1. zinc blende aluminum arsenide, (110) slab, 18.1 Å thin film: HSE06 calculated energy gap 1.62 eV; vs measured: bulk AlAs (zinc blende, F-43m): band gap = 2.15 eV (300 K, indirect)
2. Ti3InN (Pm-3m): PBEsol calculated energy gap 0.00 eV
3. Nb2As3P (Cm), (010) surface, 5.0 Å film: r2SCAN calculated energy gap 0.00 eV
4. MgZn4SSe4 (R3m, #160), (11-20) slab, 8.0 Å thin film: HSE06 calculated energy gap 3.22 eV
5. ordered Ge0.5Si0.5O2 (Cmmm, #65), (010) slab, 6.1 Å thin film: HSE06@PBE calculated energy gap 4.40 eV
6. monoclinic KO3Cl (P21/m), (010) surface, 8.4 Å film: PBE0@PBE calculated energy gap 7.46 eV; vs measured: bulk KO3Cl (P21/m): band gap = 8.0 eV (reflection and photoemission yield spectra)
7. ordered Ga0.2Al0.8As (Cm, #8): HSE06@PBE calculated energy gap 2.08 eV
8. ordered GeS0.5Te0.5 (Cm, #8), (010) slab, 17.9 Å thin film: PBE (remark: doubtful: the cells may differ in a second way, such as a distortion that only some of them made, so their differences needn't come from the stated change) calculated energy gap 0.59 eV
9. β-TaNO (P21/c, #14), (010) slab, 5.1 Å thin film: HSE06@PBE calculated energy gap 1.80 eV; vs measured: bulk TaNO (P21/c): band gap = 2.5 eV
10. MgScAlO4 (R3m, #160), (11-20) slab, 8.2 Å thin film: HSE06 calculated energy gap 5.04 eV
11. Ta2O5 (Pmmn): HSE06@PBE calculated energy gap 4.09 eV; vs measured: Ta2O5 (phase not stated): band gap = 3.85 eV (crystalline)
12. α-Ga2O3 (R-3c), (0001) surface, 4.5 Å film: GLLB-SC calculated energy gap 4.91 eV; vs measured: bulk Ga2O3 (α, corundum, R-3c): band gap = 5.1 eV
13. In2GaAlSb4 (Cm, #8), (010) slab, 4.5 Å thin film: PW91 calculated energy gap 1.24 eV
14. InGaAlAs3 (P3m1, #156): LDA calculated energy gap 0.15 eV
15. W3Pd3SiGe2 (P-6): LDA calculated energy gap 0.00 eV
16. Hf2ZrTiO8 (C222, #21): GLLB-SC calculated energy gap 5.47 eV